Task: estimate the r2SCAN meta-GGA result for Na2Be2O3 (sodium beryllium oxide) in P21/c.
Answer: lattice constant a 4.892 Å, lattice constant b 5.213 Å, lattice constant c 5.320 Å, density 2.982 g/cm³, mean distance to the nearest neighbour 1.796 Å and β of the conventional cell 113.1 °

Q: What does DFT (PBE) give for a (0001)-oriented surface of epsilon-indium(III) sulfide (5.9 Å film)?
A: The electron affinity is 4.5 eV.

Q: What does DFT (PBEsol) give for Cs2NiO2 (cesium nickel oxide) in I4/mmm?
A: The volume is 25 Å³/atom.

Experimentally, undoped ZrO2 (P21/c) has a band gap of 5.5 eV.
Task: estimate the HSE06 hybrid DFT result for a neutral vacancy on the zirconium sublattice in monoclinic zirconium dioxide in P21/c (24-atom cell).
Answer: calculated widest gap near the Fermi level 2.724 eV, calculated gap between filled and empty levels 0.000 eV, net spin moment of the cell 4 μB and largest spin moment on one atom 0.771 μB

Q: What does revPBE give for a (100)-oriented surface of CoPtGe2 (cobalt platinum germanide) in Pmn21 (3.6 Å film)?
A: The density of states within about 0.2 eV of the Fermi level is 0.966 states/eV per atom.

Q: What does DFT (PBE) give for gallium incorporated on the germanium sublattice in ordered CoGe0.25Si0.75 in R3 (1 in 4) (remark: doubtful)?
A: The net spin moment of the cell is 0.442 μB and the largest spin moment on one atom is 0.043 μB.

Q: What does DFT-LDA give for a (110)-oriented surface of PdNiSi2 (palladium nickel silicide) in Pmm2 (4.6 Å film)?
A: The work function is 5.0 eV.

Q: What does revPBE give for Ta9FeCoS6 (tantalum iron cobalt sulfide) in P-6 (remark: doubtful)?
A: The formation energy is -0.7 eV/atom.

In experiments on Sr3Ti2O7 (I4/mmm), a = 3.903 Å.
Q: What does DFT (PBEsol) give for Ruddlesden–Popper Sr3Ti2O7 in I4/mmm?
A: The lattice constant a is 3.887 Å and the lattice constant c is 20.22 Å.

Q: What does rev-vdW-DF2 give for WMoSe2Te2 in Cm?
A: The calculated band gap is 0.8 eV.

Task: estimate the PET-OMAD-S (machine-learned potential) result for aluminum incorporated on the silicon sublattice in ordered Ge0.5Si0.5C in R3m (1 in 7).
Answer: substitution energy 0.4 eV

Q: What does MACE-MPA-0 (machine-learned potential) give for ordered LiAl0.75Ga0.25O2 in C2?
A: The bulk modulus is 90 GPa.

Task: estimate the DFT (PBE) result for ordered Ta0.5Nb0.5AsO5 in P4mm.
Answer: mean electronic relative permittivity 4.329

Q: What does DFT (PBEsol) give for a (100)-oriented surface of titanium monosilicide in Cmmm (7.2 Å film)?
A: The mean distance to the nearest neighbour is 2.617 Å, the distance between the film's outermost nuclei is 5.470 Å and the shortest distance between two atoms is 2.587 Å.

Task: estimate the HSE06 hybrid DFT result for a neutral vacancy on the germanium sublattice in Li2Be2GeS in P4mm (24-atom cell) (remark: doubtful).
Answer: net spin moment of the cell 0.250 μB and largest spin moment on one atom 0.022 μB

Q: What does DFT (PBEsol) give for the (010) surface of HfZrO4 in P21/m (3.6 Å film)?
A: The surface energy is 1.0 J/m2.

Q: What does DFT (PBEsol) give for a (110)-oriented surface of thortveitite-type scandium disilicate (15.2 Å film)?
A: The electron affinity is 3.1 eV.

Q: What does r²SCAN+rVV10 give for a sheet of BiI3-type ferric chloride (1 layer) (remark: not the ground state)?
A: The net magnetic moment is 1.2 μB/atom.

Task: estimate the DFT-LDA result for carbon incorporated on the nitrogen sublattice in δ′-dititanium nitride in I41/amd (1 in 10).
Answer: density of states within about 0.4 eV of the Fermi level 0.506 states/eV per atom

Q: What does DFT (PBE) give for a neutral vacancy on the oxygen sublattice (next to 2 Pd) in Ba2PdO3 (barium palladium oxide) in Immm (30-atom cell)?
A: The mean outward shift of the defect site's first shell of neighbours is -0.187 Å and the largest shift of a host atom is 0.187 Å.

Q: What does HSE06 hybrid DFT give for a (100)-oriented surface of PbGeSSe in Pmn21 (8.0 Å film)?
A: The electron affinity is 3.6 eV.

Experimentally, CdTe (F-43m) has an electron affinity of 4.5 eV (300 K).
Task: estimate the r2SCAN meta-GGA result for a (10-10)-oriented surface of wurtzite cadmium telluride (16.2 Å film).
Answer: electron affinity 4.1 eV

Task: estimate the DFT-LDA result for a (11-20)-oriented surface of ordered Sc0.5Ga0.5N in R-3m (6.2 Å film).
Answer: ionization energy 4.4 eV

Q: What does DFT (PBE) give for the (100) surface of PdNiGe2 in Pmn21 (3.6 Å film)?
A: The work function is 4.8 eV.

Task: estimate the r²SCAN+D3(BJ) result for sulfur incorporated on the selenium sublattice in 1T-tin diselenide (1 in 18).
Answer: substitution energy -0.2 eV

Task: estimate the DFT (PBEsol) result for the (11-20) surface of MnNiTe2 in R-3m (7.6 Å film).
Answer: mean distance to the nearest neighbour 2.583 Å, distance between the film's outermost nuclei 6.092 Å and shortest distance between two atoms 2.530 Å

Task: estimate the DFT-LDA result for a (001)-oriented surface of pyrite-type nickel disulfide (11.0 Å film) (remark: doubtful: it includes the strain energy of another functional's geometry).
Answer: surface energy 0.5 J/m2

Task: estimate the PBE+D3(BJ) result for Ba2SrSn3O9 (barium strontium tin oxide) in P-3m1.
Answer: formation energy -2.3 eV/atom

Q: What does DFT (PBEsol) give for a sheet of Ge4H (with Cl for the outermost H)?
A: The electron affinity is 5.6 eV.

Q: What does DFT (PBEsol) give for Os3Sn15O14 (osmium tin oxide) in Cm?
A: The calculated widest gap near the Fermi level is 1.618 eV and the calculated gap between filled and empty levels is 1.618 eV.

Q: What does DFT (PBE) give for fluorine incorporated on the oxygen sublattice in tetragonal barium peroxide in I4/mmm (10% F) (remark: doubtful: the moment doesn't fit the electron count, so bands are partly filled on this k-mesh)?
A: The calculated widest gap near the Fermi level is 1.785 eV and the calculated gap between filled and empty levels is 0.000 eV.

Q: What does PBE+D3(BJ) give for a sheet of arsenic triiodide in P-31m (4 layers)?
A: The cleavage energy is 0.2 J/m2.